Simulation summary

MgAg2 (space group Fd-3m), on the lattice of MgCu2 / r2SCAN / electronic density of states near the Fermi level (within about 0.2 eV) 0.395 states/eV per atom
B3 AlP / PBEsol+D3 / V/N 20.5 Å^3/atom
SnF2 (space group P41212), +1.6% uniaxial strain parallel to [100] / WC / calculated lowest direct bandgap 3.788 eV
Lu2Ge2O5 (space group P-3m1), at 2 GPa / PBE0@PBE / calculated lowest direct bandgap 2.466 eV
PbSc4Te7 (space group P-3m1) / PBE0 / calculated electronic band gap 1.62 eV
Cu2CrF5 (space group C2/c) / PBE+U / E_f -2.06 eV per atom
TiTa2NbC4 (space group C2/m) / r2SCAN / calculated electronic band gap 0.00 eV
InGaNSb (space group Pmc21), +1% uniaxial strain parallel to [001] / LDA / electronic density of states near the Fermi level (within about 0.2 eV) 0.125 states/eV per atom / total energy per atom referenced to zero strain 0.816 meV atom⁻¹ / σ_uniaxial (tensile > 0) 1.253 GPa
Hf3GeO8 (space group R-3) / LDA (VWN) / calculated lowest direct bandgap 4.000 eV
phenacite-type Ge3N4, (0001) biaxial strain, ε = +1% / PBE0@PBE / calculated lowest direct bandgap 3.635 eV
BaH2 (space group P63/mmc) / PBEsol (remark: without LO-TO splitting) / highest-frequency Γ mode without LO–TO splitting 959 cm-1
B8 FeO (space group P63/mmc), +1.5% uniaxial strain parallel to [11-20] / PBE / electronic density of states near the Fermi level (within about 0.2 eV) 0.818 states/eV per atom / Fermi-surface average of vF 1.846 10⁵ m/s / largest on-site spin moment 3.195 μB / total energy per atom referenced to zero strain 0.802 meV atom⁻¹ / σ_uniaxial (tensile > 0) 1.694 GPa [measured: FeO (Fm-3m): ordered moment 4.03 μB (for Fe, for the composition Fe₀.₉₉O, at 8 K, by neutron diffraction, on a powder)]